Simulation summary

ferroelectric LiNbO3 (R3c) | PBEsol | cell parameter a: 5.133 Å | c-axis length: 13.81 Å | crystal density: 4.673 g/cc | average nearest-neighbor distance ⟨dNN⟩: 1.917 Å | average distance between Li and its 6 nearest neighbours: 2.144 Å; vs experiment: a = 5.147, c = 13.856 Å (trigonal, distorted ilmenite type, single crystal), density = 4.7 g/cm³ (point group 3m, single crystal)
Al2TeSe, Bi substituting for Te in a sheet, 1 in 9 | PBEsol (remark: doubtful) | vacuum work function: 4.87 eV
alpha-Al2O3 (R-3c), N_O defect, sublattice concentration 1/24 | PBE | total spin moment per cell: 1 μB | maximum site-projected spin moment: 0.646 μB
MnSnO3 (R32) | PW91 (remark: not the ground state) | maximum site-projected spin moment: 4.321 μB
Cu6ZnGe (P-6m2), V_Cu[0] defect (site 1 of 2), supercell size: 24 atoms | PBEsol | average displacement of first-nearest-neighbor atoms away from the defect site: -0.026 Å | maximum host-atom displacement: 0.062 Å
Al, film with its surfaces parallel to the (0001) planes, slab thickness of about 12 Å | PBE (remark: doubtful) | density of electronic states g(E) within roughly 0.2 eV on either side of the Fermi level: 0.486 states/eV per atom
LaCoSi, film with its surfaces parallel to the (100) planes, about 8 Å thick, orientation given in the ordered crystal's axes, with gallium in place of the outermost silicon | PBE | average nearest-neighbor distance ⟨dNN⟩: 2.479 Å | geometric thickness (center to center of the outermost atoms): 6.592 Å | nearest-neighbour distance from a substitution site to the rest of the slab: 2.422 Å
(110)-oriented zinc blende TaC surface, slab thickness = 3.4 Å | r2SCAN | average nearest-neighbor distance ⟨dNN⟩: 2.005 Å | vertical distance between the film's topmost and bottommost nuclei: 1.788 Å | closest atom–atom distance: 2.005 Å
ScCu2AlO4 (C2/m) | PBEsol | Debye characteristic temperature from elastic data: 518.8 K
(001)-oriented wolframite-type ScTaO4 surface (P2/c), slab thickness = 5.2 Å | PBE | electron affinity (EA): 3.85 eV
rock-salt RbCl (Fm-3m), (001) surface, 10.0 Å film | HSE06@PBE | electron affinity (EA): 1.03 eV; vs experiment: RbCl (Fm-3m): electron affinity = 0.5 eV (film, photoelectric yield with synchrotron radiation)
BiSi2TaO8 (I-4m2) | MACE-MPA-0 (machine-learned potential) (remark: without LO-TO splitting) | top zone-centre optical mode: 996 1/cm
Hf2ZrC3 (P-3m1) | r²SCAN+SOC | density of electronic states g(E) within roughly 0.2 eV on either side of the Fermi level: 0.120 states/eV per atom
Al4PSbAs2 (Pm) | PBEsol (remark: doubtful) | CBM effective mass: 0.28 m_0
BiSbSeTe2 (Pm) | r²SCAN+D3(BJ) | calculated band-gap energy: 0.39 eV
WMoO6 (P4mm), Ta_Mo defect, sublattice concentration 1/4 | PBE | substitution energy: -1.35 eV
rock salt ScAs, Cu_i[0] defect, supercell size: 32 atoms | vdW-DF-C09 | density of electronic states g(E) within roughly 0.4 eV on either side of the Fermi level: 0.178 states/eV per atom
HfTiSi2 (P21/m) | PBEsol | density of electronic states g(E) within roughly 0.2 eV on either side of the Fermi level: 0.288 states/eV per atom
LaMn2Si2 (I4/mmm) | SevenNet-0 (machine-learned potential) | V/N: 17.1 Å^3/atom; vs experiment: volume = 17.96 Å³/atom (diffraction)
WMoS4 (P-3m1), Br_S defect (site 3 of 4), sublattice concentration 1/32 | r²SCAN+D3(BJ) | calculated largest Eg near the Fermi energy: 0.678 eV | calculated E_LUMO − E_HOMO: 0.000 eV; vs experiment: undoped WMoS4 (alloy, P63/mmc): band gap = 1.4 eV (photoluminescence at ambient conditions)
covellite CuS (P63/mmc) | PBEsol | formation energy from the elements: -0.24 eV/atom; vs experiment: formation enthalpy = -53.1 kJ/mol, or -0.275 eV/atom (covellite, 298.15 K)
Al4Hf3C6 (R-3m), Sn_Al defect (site 1 of 2), x_Sn = 6.25% | PBE | cell parameter a: 3.329 Å | c-axis length: 49.35 Å | average nearest-neighbor distance at the 4-coordinate dopant site: 2.185 Å | atomic volume change ΔΩ/Ω0: 1.101 %
rhombohedral AgBiSe2 (R-3m), Ag_Bi[0] defect, supercell size: 28 atoms | BLYP | calculated largest Eg near the Fermi energy: 0.574 eV | calculated E_LUMO − E_HOMO: 0.000 eV; vs experiment: undoped AgBiSe2 (P-3m1): band gap = 0.6 eV (at an unstated temperature)
(10-10)-oriented hexagonal Pd2Si surface, slab thickness = 16.8 Å | PBEsol | vacuum work function: 4.80 eV; vs experiment: Pd2Si (P-62m): work function = 5.1 eV